DFT results

## B2NP (Pmc21), -1.2% biaxial strain in the (100) plane
GAM results
calculated smallest direct gap: 1.078 eV

## Ga1 Na1 Si1 (P6$_3$/mmc)
DFT-PBEsol results
remark: without LO-TO splitting
top optical phonon: 389 cm⁻¹

## Ir1 Rh7 (Fm$\bar{3}$m)
r2SCAN+rVV10 results
volume: 13.6 Å³ per atom

## Br2 Cl2 Cs2 Ge1 (I4/mmm)
DFT-PBEsol results
remark: doubtful: two programs disagree under PBEsol
mean electronic relative permittivity: 4.374
long-wavelength refractive index (mean over directions): 2.091

## Ru4NiPd3Si4 (I-42m)
DFT-PBEsol results
calculated band gap: 0.00 eV

## As1 Ga6 P5 (P$\bar{4}$m2)
SCAN+rVV10 results
volume: 20.5 Å³ per atom

## Ag1 Ga5 Zr1 (P4/mmm)
PET-OMat-S (machine-learned potential) results
volume: 18.7 Å³ per atom

## ordered ZrPtGa$_{0.5}$Al$_{0.5}$ (P$\bar{6}$m2)
MACE-MPA-0 (machine-learned potential) results
remark: without LO-TO splitting
top optical phonon: 307 cm⁻¹

## Ta2WRu2 (I4mm), on the lattice of Ta2WMo2
optB88-vdW results
density of states within about 0.2 eV of the Fermi level: 1.432 states/eV per atom

## Gd2 In1 O1 Sc1 (P4/mmm)
BEEF-vdW results
remark: not the ground state
net moment: 2.83 μB per atom

## Ga1 In3 N7 Sc3 (R3m)
DFT-PBEsol results
hole mass (harmonic mean over directions): 0.467 m_e
shear modulus (Hill average): 119.5 GPa
Young's modulus (Hill average): 298.5 GPa
elastic constant C11: 370.8 GPa
elastic constant C12: 128.7 GPa

## chalcostibite CuSbS2 (Pnma), +2.4% biaxial strain in the (100) plane
DFT-r2SCAN results
longest distance from S to its first shell of neighbours: 2.422 Å
strain normal to the (100) plane: -0.831 %

## ordered Cd$_{0.8}$Hg$_{0.2}$Se$_{0.2}$Te$_{0.8}$ (R3m)
DFT-PBEsol results
remark: doubtful: two programs disagree under PBEsol
lattice thermal conductivity along the c axis at 300 K: 1.497 W/(m K)

## Al3 Cu4 Ir1 (P3m1)
DFT-r2SCAN results
volume: 13.3 Å³ per atom

## Ag3 Au2 Cd1 Pd6 (I4mm)
r2SCAN+rVV10 results
energy of formation: -0.15 eV per atom

## Mo5 W1 (P$\bar{3}$m1)
PET-OMat-S (machine-learned potential) results
energy of formation: 0.00 eV per atom

## ordered In$_{0.25}$Al$_{0.75}$As (I$\bar{4}$2m)
DFT-HSE06 results
remark: doubtful: two programs disagree under PBEsol
volume: 24.2 Å³ per atom

## Ba2 Cd2 Cu2 S5 (C2/m)
DFT-HSE06 results
volume: 23.4 Å³ per atom

## ordered K$_{0.25}$Na$_{0.75}$CN (Fmm2)
DD-r2SCANH results
calculated band gap: 9.90 eV

## Mn1 P1 Pd5 (P4/mmm), constrained to the MnNi$_5$P lattice
DFT-r2SCAN results
density of states within about 0.2 eV of the Fermi level: 0.209 states/eV per atom
spin polarisation near the Fermi level: 55.58 %
largest spin moment on one atom: 3.877 μB

## Mg1 N1 Zr3 (Pm$\bar{3}$m)
PBEsol+SOC results
density of states within about 0.2 eV of the Fermi level: 0.491 states/eV per atom

## Ag3 O2 (R$\bar{3}$m)
DFT-HSE06 results
density of states within about 0.4 eV of the Fermi level: 0.443 states/eV per atom
highest zone-centre vibration of the computed cell: 586.1 cm⁻¹

## Bi1 S1 Sb1 Te2 (P2/m)
MACE-MPA-0+D3(BJ) (machine-learned potential) results
bulk modulus: 33 GPa

## C1 N1 V1 W3 (Imm2), under biaxial strain of +3% in the (010) plane, other dimensions fixed
PET-MAD-S 1.6 (machine-learned potential) results
energy relative to the unstrained cell: 43.06 meV/atom
mean in-plane stress, positive in tension: 17.91 GPa

## ordered Ga$_{0.5}$Sc$_{0.5}$N (C2/m)
DFT-r2SCAN results
calculated smallest direct gap: 1.757 eV

## Cu1 In1 Sn2 (P4/mmm)
DFT (LDA) results
remark: doubtful: it includes the strain energy of another functional's geometry
energy of formation: 0.25 eV per atom

## In1 O1 Sr3 (Pm$\bar{3}$m), -1% (001) biaxial strain
DFT-HSE06 results
volume: 28.2 Å³ per atom

## Ta1 W1 (Fd$\bar{3}$m)
DFT-HSE06 results
density of states within about 0.2 eV of the Fermi level: 0.608 states/eV per atom
mean Fermi velocity: 7.961 10⁵ m/s

## Cd3Hg2Zn2S7 (R3m)
PET-OMat-S (machine-learned potential) results
remark: without LO-TO splitting
top optical phonon: 309 cm⁻¹

## cadmium metastannate (CdSnO$_3$) (R3c)
r2SCAN+D3(BJ) results
static permittivity: 15.5

## full-Heusler Co$_2$FeAl
DFT (LDA) results
net moment: 1.21 μB per atom
experimental value: saturation moment per atom 1.317 μB

## CsRb2Br3 (P-3m1)
DFT-PBEsol results
mean electron mass: 0.36 electron masses